| formula | symmetry | case | expt. | method | remark | result |
|---|---|---|---|---|---|---|
| Nb5 Ni2 | I4/mmm, #139 | lattice parameters set to Nb$_5$Pd$_2$ values | - | r2SCAN | - | average distance from each atom to its closest neighbor 2.765 Å; ⟨d⟩ from the Ni site to its 14 NNs 2.897 Å |
| Ti4MoRh3 | P4/mmm | - | - | PET-OMat-S (machine-learned potential) | - | mean atomic volume 15 Å³/atom |
| As1 C4 Hf5 | Immm, #71 | - | - | r2SCAN | - | theoretical band-gap energy 0.0 eV |
| Ba2 Ge4 Ni1 Pt1 Ru2 | P$\bar{4}$m2, #115 | biaxial ε$_∥$ = +0.75%, (001) plane | - | r2SCAN | - | mean atomic volume 21 Å³/atom |
| Au2CdLaZn2 | C2/m, no. 12 | in the MgLaAu2Zn2 lattice | - | r2SCAN | - | average DOS within approximately ±0.2 eV of the Fermi level 0.497 states/eV per atom; Hill-averaged shear modulus G$_H$ 27.16 GPa; VRH-averaged elastic modulus E 74.25 GPa; Poisson's ratio (Voigt–Reuss–Hill average) 0.367; polycrystalline longitudinal sound velocity 3.509 km/s; polycrystalline shear wave velocity 1.609 km/s |
| C1 O1 S1 | R3m, #160 | - | C1 O1 S1 (R3m): highest zone-centre phonon 2004 cm⁻¹ (film, 65 K, infrared transmission at normal incidence) | rVV10 | without LO-TO splitting | highest optical phonon frequency at Γ 1963 1/cm |
| Ni1 Pd1 Si4 Ti2 | Pm, #6 | - | - | PET-OMat-S (machine-learned potential) | - | bulk modulus B 136 GPa |
| C$_3$NH$_5$Cl | - | sheet | - | PBEsol | - | EA 2.5 eV |
| Cu1 Ga3 Sc2 | P3m1, #156 | - | - | PET-OMAD-S (machine-learned potential) | - | lowest optical-branch frequency at the BZ center (negative for an imaginary mode) 120.1 1/cm |
| Cr$_2$GaC MAX phase | - | biaxial ε$_∥$ = -1%, (0001) plane | - | AM05 | - | average DOS within approximately ±0.2 eV of the Fermi level 0.801 states/eV per atom |
| Au2 Cd1 Ge1 Se2 Te2 | Fmm2, #42 | lattice parameters set to Ag$_2$CdGeSe$_2$Te$_2$ values | - | r2SCAN | - | average distance from each atom to its closest neighbor 2.577 Å; ⟨d⟩ from the Au site to its 4 NNs 2.676 Å |
| cubic SrVO$_3$ | - | +2.25% shear deformation between [110] and [001] | - | vdW-DF2 | - | net spin moment 0.2 μ_B/atom |
| Ag2 Ni2 Sn3 | Amm2, #38 | - | - | LDA | - | ΔE$_f$ 0.1 eV atom⁻¹ |
| Ca1 Cl6 Li2 Mg1 | R3, #146 | - | - | SevenNet-l3i5 (machine-learned potential) | - | ΔE$_f$ -2.0 eV atom⁻¹ |
| C1 Ga1 Ti3 | Pm$\bar{3}$m, #221 | biaxial ε$_∥$ = -3%, (001) plane | - | HSEsol+SOC | - | theoretical band-gap energy 0.0 eV |
| Mo1 Nb4 | R$\bar{3}$m, #166 | - | - | RPA@r2SCAN | - | ΔE$_f$ -0.1 eV atom⁻¹ |
| C1 O2 | Pbcn, #60 | biaxial ε$_∥$ = -1.5%, (100) plane | - | r2SCAN0 | - | theoretical min. direct gap 9.490 eV |
| Cr2HfZr2S8 | C2/m | - | - | PET-OMat-S (machine-learned potential) | - | mean atomic volume 20 Å³/atom |
| MoIr | R-3m | - | - | PET-OMAD-S (machine-learned potential) | - | energy relative to the Pmma phase 214.1 meV/atom |
| rock-salt TaC | Fm$\bar{3}$m, #225 | - | - | HSE06 | - | average DOS within approximately ±0.2 eV of the Fermi level 0.251 states/eV per atom; average Fermi velocity 11.98 10⁵ m/s |
| In11 Ti5 | P4mm, #99 | - | - | r2SCAN | - | mean atomic volume 21 Å³/atom |
| Hg1 Rb2 Se4 Sn1 | I$\bar{4}$2m, #121 | lattice parameters set to K$_2$HgSnSe$_4$ values | - | HSE06 | - | theoretical band-gap energy 2.5 eV |
| Cu1 Ni5 | P$\bar{6}$m2, #187 | biaxial ε$_∥$ = -0.75%, (0001) plane | - | vdW-DF2 | - | average DOS within approximately ±0.2 eV of the Fermi level 1.605 states/eV per atom; spin polarization near the Fermi level -74.09 %; largest local magnetic moment (spin contribution) 0.570 Bohr magnetons |
| Ir2 Y1 Zn3 | P6/mmm, #191 | - | - | OFR2 | doubtful: it includes the strain energy of another functional's geometry | ΔE$_f$ -0.4 eV atom⁻¹ |